{"compound": "stannite-type CCdTS", "method": "the RPA on formation and cohesion (on r2SCAN's orbitals)", "remark": "from white Sn", "formation energy by the RPA [eV per atom]": -0.54}
{"compound": "FeGe2", "space_group": "I4/mcm", "system": "(110) surface", "method": "DFT (r2SCAN)", "surface energy [J/m²]": 1.1}
{"compound": "I2 S1 Tl4 (041) surface", "space_group": "Pbam", "method": "r2SCAN+rVV10", "surface energy [J/m²]": 0.2}
{"compound": "Ge1 Nb1 Pt1", "space_group": "Pnma", "method": "PBEsol+DMFT at 600 K with a fixed double counting", "magnetic ions' share of the states at the poorer edge of the gap by DMFT, taken as 0 if there is no gap or a wide band sets it [%]": 0.00}
{"compound": "Mn1 Pb1 S4 Sr1", "space_group": "Fdd2", "method": "r2SCAN+U", "formation energy [eV per atom]": -1.1}
{"compound": "B2 K1 O6 Sb1", "space_group": "Cc", "method": "DFT (r2SCAN)", "bulk modulus [GPa]": 62}
{"compound": "Ir1 Ni1 Si1", "space_group": "Pnma", "method": "DFT-PBEsol", "volume [Å³ per atom]": 12}
{"compound": "Ba1 In3 Ir2 (310) surface", "space_group": "Cmcm", "method": "r2SCAN+rVV10", "surface energy [J/m²]": 1.1}
{"compound": "delta-alumina trihydrate", "method": "r2SCAN+rVV10", "volume [Å³ per atom]": 7, "observed": "Al(OH)3 (P21/c): volume = 7.64 Å³/atom (diffraction)"}
{"compound": "As12 Co4 Sr1", "space_group": "Im-3", "method": "DFT (r2SCAN)", "net magnetic moment [μB per atom]": 0.1}
{"compound": "ordered AgIn0.5Al0.5Se2", "space_group": "I-4", "method": "the RPA on formation and cohesion (on r2SCAN's orbitals)", "cohesive energy by the RPA [eV per atom]": 3.22}
{"compound": "Fe1 Pr4 Sn8 (112) surface", "space_group": "Pmm2", "method": "DFT (r2SCAN)", "surface energy [J/m²]": 0.9}